First-principles data

At the PBEsol level, cubic OsSr2H6 (Fm-3m, No. 225) shows a volume of 12.0 Å³/atom. According to LAK, trigonal MoTiN2 (P-3m1, No. 164) (under an applied pressure of 15 GPa) has a volume of 9.7 Å³/atom. According to PBE+D3(BJ), monoclinic AgH4AsO4 (P2/m, No. 10) has a volume of 10.0 Å³/atom. According to SevenNet-l3i5 (machine-learned potential), trigonal TiV4CN4 (P3m1, No. 156) has a volume of 8.9 Å³/atom. At the EAM (force field) level, 4H hexagonal Ag shows a volume of 17.2 Å³/atom. When it is measured, the volume is 18.04 Å³/atom (diffraction). According to rigid-ion Morse (force field), rhombohedral Ti2SrBaO6 (R3m, No. 160) (+1.5% biaxial strain parallel to (0001)) (remark: doubtful) has a volume of 12.8 Å³/atom. According to PBEsol, cubic Cs2TeI6 (Fm-3m, No. 225) has a volume of 43.5 Å³/atom. According to PBE, monoclinic Ni2TiCoGe4 (Pm, No. 6) (+1% biaxial strain parallel to (100)) has a volume of 14.9 Å³/atom. According to PBEsol, rhombohedral ordered ZnS0.5Se0.5 (R3m, No. 160) has a volume of 20.8 Å³/atom. According to rSCAN, CdHg3Zn2O6 (P3m1) has a volume of 15.2 Å³/atom. According to PBE, Sc4Fe2InAl (Pmmm) (-2.4% biaxial strain in the (010) plane) has a volume of 17.6 Å³/atom. At the PBEsol level, Ca3MgF8 (Cmmm) (-3% biaxial strain in the (010) plane) shows a volume of 12.0 Å³/atom. According to PBEsol, trigonal Mo2W3HfN6 (P-3m1, No. 164) (-1% biaxial strain parallel to (0001)) has a volume of 10.0 Å³/atom. At the PBE level, HfTi2O6 (C2) shows a volume of 21.2 Å³/atom. At the r2SCAN+D3(BJ)-ATM level, orthorhombic TiZrBa2O6 (Pmm2, No. 25) (under an applied pressure of 9 GPa) shows a volume of 13.2 Å³/atom. At the SevenNet-l3i5 (machine-learned potential) level, trigonal MoVN2 (P-3m1, No. 164) (+2% axial strain in the [0001] direction) shows a volume of 9.6 Å³/atom.